{"compound": "trigonal Ti4Al2CN", "space_group": "P-3m1", "method": "DFT (PBEsol)", "ρph(300 K) in the ab plane [uOhm cm]": 25.08, "c-axis ρe-ph at room temperature [uOhm cm]": 49.52, "EPC constant λ": 0.413, "mean free path of electrons at room temperature [nm]": 7.615, "measured": "Ti2AlC0.5N0.5 (alloy, MAX phase, P63/mmc): resistivity 36 μΩ cm (300 K, residual resistivity ratio 2.86); Ti2AlC0.5N0.5 (alloy, P63/mmc): resistivity 36 μΩ cm (300 K)"}
{"compound": "hexagonal PtTe", "space_group": "P63/mmc", "method": "DFT (PBEsol)", "ρph(300 K) in the ab plane [uOhm cm]": 27.85, "c-axis ρe-ph at room temperature [uOhm cm]": 18.93, "EPC constant λ": 0.971, "mean free path of electrons at room temperature [nm]": 3.767}
{"compound": "hcp Zn", "space_group": "P63/mmc", "system": "+2.4% biaxial strain in the (0001) plane, other dimensions held", "method": "DFT (PBEsol)", "ρph(300 K) in the ab plane [uOhm cm]": 8.359, "c-axis ρe-ph at room temperature [uOhm cm]": 6.627, "EPC constant λ": 0.541, "mean free path of electrons at room temperature [nm]": 12.46, "measured": "Zn (P63/mmc): resistivity 5.39 μΩ cm (in the basal plane, at 273 K, on a single crystal); unstrained Zn (P63/mmc): resistivity 5.7 μΩ cm (single crystal, along c, 301 K), electron–phonon coupling constant 0.38 (by McMillan's formula, from Tc and Debye temperature, mu* = 0.1)"}
{"compound": "trigonal TiNbB", "space_group": "P3m1", "system": "with the lattice vectors of TiNbC", "method": "DFT (PBEsol)", "ρph(300 K) in the ab plane [uOhm cm]": 26.28, "c-axis ρe-ph at room temperature [uOhm cm]": 81.67, "EPC constant λ": 0.413, "mean free path of electrons at room temperature [nm]": 3.801}
{"compound": "tetragonal IrCu", "space_group": "P4/mmm", "method": "r2SCAN meta-GGA", "ρph(300 K) in the ab plane [uOhm cm]": 14.69, "c-axis ρe-ph at room temperature [uOhm cm]": 19.73, "EPC constant λ": 0.691, "mean free path of electrons at room temperature [nm]": 3.322}
{"compound": "NiAs-type RhTe", "method": "r2SCAN meta-GGA", "ρph(300 K) in the ab plane [uOhm cm]": 26.88, "c-axis ρe-ph at room temperature [uOhm cm]": 22.66, "EPC constant λ": 0.673, "mean free path of electrons at room temperature [nm]": 4.534}
{"compound": "anti-NiAs-type NbN", "system": "+2.4% (0001) biaxial strain, out-of-plane dimension fixed", "method": "r2SCAN meta-GGA", "ρph(300 K) in the ab plane [uOhm cm]": 23.06, "c-axis ρe-ph at room temperature [uOhm cm]": 18.02, "EPC constant λ": 0.217, "mean free path of electrons at room temperature [nm]": 12.56, "measured": "unstrained NbN (phase not stated): resistivity 78 μΩ cm, electron–phonon coupling constant 0.95 (femtosecond pump-probe reflectivity)"}
{"compound": "In", "space_group": "I4/mmm", "system": "at 0.5 GPa", "method": "r2SCAN meta-GGA", "ρph(300 K) in the ab plane [uOhm cm]": 9.359, "c-axis ρe-ph at room temperature [uOhm cm]": 9.881, "EPC constant λ": 1.157, "mean free path of electrons at room temperature [nm]": 7.816, "measured": "In (I4/mmm) at ambient pressure: resistivity 8.33 μΩ cm (in the basal plane, 298 K), electron–phonon coupling constant 0.81 (empirical value); In (tetragonal, I4/mmm) at ambient pressure: resistivity 8 μΩ cm (single crystal, along c, 298 K)"}